{"compound": "RuNiSi2", "space_group": "P4/mmm", "method": "DFT-PBEsol", "enthalpy of formation [eV per atom]": -0.5}
{"compound": "GaCo", "system": "(110)-oriented film, ~12 Å thick, outermost Ga replaced by Hf", "method": "DFT-PBEsol", "DOS near E_F (about ±0.2 eV) [states/eV per atom]": 0.649}
{"compound": "Ni3CdO4", "system": "two-dimensional (2D) nanosheet", "method": "DFT-PBE", "work function [eV]": 4.5}
{"compound": "Hf4C3N", "space_group": "Pm-3m", "system": "neutral C vacancy, 32-atom cell", "method": "DFT-PBE", "DOS near E_F (about ±0.4 eV) [states/eV per atom]": 0.199}
{"compound": "monoclinic Ge2SSe", "space_group": "P2_1/m", "system": "two-dimensional (2D) nanosheet, number of layers: 2", "method": "rev-vdW-DF2", "ionisation energy [eV]": 4.9, "experiment": "Ge2SSe (alloy, Pnma): ionisation energy = 5.6 eV (XPS)"}
{"compound": "SbAsO4", "system": "N substituting for O (site 3 of 3) in a sheet, 1 in 16", "method": "DFT-PBEsol", "ionisation energy [eV]": 6.6}
{"compound": "CoFe", "system": "(110)-oriented film, ~8 Å thick", "method": "DFT-PBE", "work function [eV]": 4.9}
{"compound": "HfTiO4", "space_group": "C2", "system": "(100) surface, 4.9 Å film", "method": "DFT-PBEsol", "ionisation energy [eV]": 8.0}
{"compound": "C54 TiSi2", "space_group": "Fddd", "system": "(010) surface, 12.3 Å film", "method": "DFT-PBEsol", "surface energy per unit area [J m⁻²]": 2.2}
{"compound": "rhombohedral SnSi9", "space_group": "R3m", "system": "As substituting for Sn, 1 in every 4 substituted", "method": "DFT-r2SCAN", "a [angstrom]": 3.911, "lattice parameter c [angstrom]": 47.85, "average of the 4 shortest interatomic distances from the doping site [angstrom]": 2.426, "change in cell volume per atom [%]": -1.555}
{"compound": "monoclinic MnP2SnS6", "space_group": "C2", "system": "two-dimensional (2D) nanosheet, number of layers: 2", "method": "DFT (LDA)", "ionisation energy [eV]": 5.6}
{"compound": "InAlSbAs", "space_group": "P3m1", "system": "(11-20) surface, 6.6 Å film", "method": "r²SCAN+D3(BJ)-ATM", "surface energy per unit area [J m⁻²]": 0.7}
{"compound": "orthorhombic BaPd2SbBi", "space_group": "Pmm2", "system": "neutral missing Ba atom (next to 6 Bi, 9 Pd and 3 Sb), calculated in a cell of 30 atoms", "method": "DFT-PBE", "mean radial shift ⟨Δr⟩ of the defect's first neighbours (negative if inward) [angstrom]": -0.009, "max. displacement of host atoms [angstrom]": 0.126}
{"compound": "L21 MnCo2Si", "system": "(110) facet, 5.8 Å slab", "method": "DFT (LDA)", "surface energy per unit area [J m⁻²]": 2.5}
{"compound": "monoclinic Ge4Si3C", "space_group": "Cm", "system": "(010) facet, 9.4 Å slab", "method": "DFT-PBEsol", "ionisation energy [eV]": 4.8}
{"compound": "Cs2PtCl3F3", "space_group": "Fmm2", "method": "DFT-PBEsol", "remark": "doubtful", "m_e* [m_e]": 1.13}